| Formula | Space group | Case | Functional | Remark | Maximum zone-center phonon frequency (no LO-TO splitting) [1/cm] | measured |
|---|---|---|---|---|---|---|
| AlN | - | +1.6% uniaxial strain parallel to [0001] | DFT-LDA | without LO-TO splitting | 720 | AlN (F-43m): highest zone-centre phonon 646 cm⁻¹ (film, infrared spectroscopic ellipsometry) |
| hexagonal ordered LaCl1.5Br1.5 | P-6 | - | DFT (PBEsol) | without LO-TO splitting | 231 | - |